Simulation summary

Task: estimate the DFT (PBE) result for trigonal NbMoN2 (P-3m1, no. 164).
Answer: density of states within about 0.2 eV of the Fermi energy 0.405 states/eV per atom and mean Fermi speed 5.840 10⁵ m/s

Q: What does DFT (r2SCAN) give for hexagonal MnBi (P63/mmc, no. 194) (spin-restricted) (remark: doubtful: it includes the strain energy of another functional's geometry)?
A: The ΔE vs. FM start is 1596 meV per Mn atom.

Task: estimate the DFT (PBE) result for Ta3V7P6 (P-62m).
Answer: formation energy -0.8 eV/atom

Task: estimate the DFT (r2SCAN) result for tetragonal Sr2ZrRuO6 (P4/mmm, no. 123).
Answer: net magnetization 0.2 Bohr magnetons per atom

Q: What does DFT (PBEsol) give for GeTi3O8 (Immm)?
A: The effective mass of electrons is 0.84 m_e.

Task: estimate the DFT (PBEsol) result for rhombohedral CoAl (R-3m, no. 166) (+0.75% axial strain in the [11-20] direction).
Answer: net magnetization 0.3 Bohr magnetons per atom

Q: What does PET-OMAD-S (machine-learned potential) give for Ag5InSnSb (Pmm2) (-1.5% biaxial strain in the (001) plane)?
A: The atomic volume is 19 Å3/atom.

Task: estimate the DFT (PBE) result for cubic GdPtHgAg (F-43m, no. 216).
Answer: density of states within about 0.2 eV of the Fermi energy 0.578 states/eV per atom, mean Fermi speed 6.144 10⁵ m/s, spin polarization near the Fermi level -0.37 % and highest spin moment of any atom 6.797 Bohr magnetons

Q: What does PET-MAD-S 1.6 (machine-learned potential) give for orthorhombic InAlAsN (Pmm2, no. 25) (remark: doubtful: it relaxed to a cell whose proportions differ from the given one's by over 8%; without LO-TO splitting)?
A: The highest Γ-point phonon frequency is 562 1/cm.

Task: estimate the DFT (PBE) result for tetragonal InNi3 (I4/mmm, no. 139) (in the TaNi3 lattice).
Answer: net magnetization 0.0 Bohr magnetons per atom

Task: estimate the DFT (PBE) result for a sheet of WS2 (biaxial strain ε_∥ = +2%).
Answer: VBM depth below vacuum 5.6 eV

Q: What does DFT (PBE) give for antifluorite Na2S (Fm-3m)?
A: The mass per unit volume is 1.835 g cm⁻³, the mean distance to the closest neighbouring atom is 2.841 Å, the lattice parameter a is 6.561 Å and the closest interatomic contact involving sodium is 2.841 Å.
Experiment gives Na2S (Fm-3m) a density of 1.856 g/cm³ (cubic, 287 K) and a = 6.539 Å (antifluorite).

Q: What does DFT (LDA) give for hexagonal ScFeGe (P-62m, no. 189)?
A: The net magnetization is 0.6 Bohr magnetons per atom.

Q: What does SevenNet-0 (machine-learned potential) give for MnFe3Ni12 (P4/mmm)?
A: The K_0 is 176 GPa.

Q: What does GFN1-xTB (tight binding) give for a sheet of WSSe?
A: The m_h* (harmonic average over directions) is 0.752 m_e.

Q: What does PBEsol+D3(BJ) give for InSbTe3 (P-1)?
A: The density of states within about 0.2 eV of the Fermi energy is 0.284 states/eV per atom.

Task: estimate the DFT (PBE) result for trigonal In4Ga4Sb3As5 (P3m1, no. 156).
Answer: mass per unit volume 5.273 g cm⁻³, mean distance to the closest neighbouring atom 2.620 Å, lattice parameter a 4.335 Å, cell length c 28.60 Å and mean Sb-site bond distance (CN = 4) 2.718 Å

Task: estimate the DFT (PBEsol) result for AgGaTe2 (I4/mcm).
Answer: lattice parameter a 8.452 Å, cell length c 5.640 Å, mass per unit volume 7.135 g cm⁻³ and mean distance to the closest neighbouring atom 2.831 Å
Measurements on AgGaTe2 (chalcopyrite, I-42d) find a density of 6.05 g/cm³ (X-ray).

Q: What does PET-MAD-S 1.6 (machine-learned potential) give for monoclinic ZrO2 (P21/c) (-1.5% uniaxial strain along [010])?
A: The atomic volume is 12 Å3/atom.
As measured, unstrained ZrO2 (P21/c) has a volume of 11.73 Å³/atom (298 K, diffraction).

Q: What does SevenNet-0+D3(BJ) (machine-learned potential) give for Cd4Si3GeN8 (P1) (remark: without LO-TO splitting)?
A: The highest Γ-point phonon frequency is 900 1/cm.

Q: What does PET-OMat-S (machine-learned potential) give for hexagonal HfMn6Ge6 (P6/mmm, no. 191)?
A: The formation energy is -0.3 eV/atom.

Task: estimate the optB88-vdW result for 2H-WSe2 (P63/mmc, no. 194).
Answer: theoretical minimum direct band gap 1.426 eV
Experiment gives it a smallest direct gap of 1.62 eV (300 K, piezoreflectance).

Q: What does HSE06+D3(BJ) give for hexagonal Ca2STe (P-6m2, no. 187)?
A: The theoretical minimum direct band gap is 3.599 eV.

Task: estimate the DFT (PBEsol) result for hexagonal BeS (P63/mmc, no. 194).
Answer: mass per unit volume 2.831 g cm⁻³, mean distance to the closest neighbouring atom 2.293 Å, lattice parameter a 3.269 Å, cell length c 5.206 Å and closest interatomic contact involving beryllium 2.293 Å
As measured, BeS (cubic, F-43m) has a density of 2.36 g/cm³ (298 K).

Q: What does MEAM (force field) give for monoclinic Mn3Fe4Co (C2/m, no. 12) (-1% axial strain in the [100] direction)?
A: The strain energy is 0.623 meV/atom and the applied uniaxial stress (σ > 0 for tension) is -1.662 GPa.

Q: What does DFT (r2SCAN) give for tetragonal Sr3RuFeO7 (I4mm, no. 107)?
A: The net magnetization is 0.0 Bohr magnetons per atom.

Task: estimate the DFT (PBE) result for monoclinic RbBSe3 (P21/c, no. 14) (+1.6% biaxial strain in (100), no Poisson relaxation).
Answer: effective mass of electrons 0.83 m_e

Task: estimate the DFT (PBEsol) result for rhombohedral ScGaN2 (R-3m, no. 166).
Answer: atomic volume 10 Å3/atom

Q: What does DFT (r2SCAN) give for orthorhombic TiO2 (Pnma, no. 62) (shear strain of +2.25% between the [100] and [010] directions)?
A: The effective mass of electrons is 2.33 m_e.
When unstrained TiO2 (anatase, I41/amd) is measured, the electron mass is 1 m_e (approximate).

Task: estimate the HSE06@PBE result for orthorhombic IrSbS (Pmn21, no. 31).
Answer: theoretical E_g 1.2 eV

Q: What does HSE06@PBE give for triclinic Sn3Ge3Si6N16 (P1, no. 1) (biaxially strained by -2.25% in the (010) plane)?
A: The theoretical E_g is 4.2 eV.

Q: What does WC give for monoclinic Hg4Zn4S5Se3 (Cm, no. 8)?
A: The theoretical minimum direct band gap is 0.621 eV.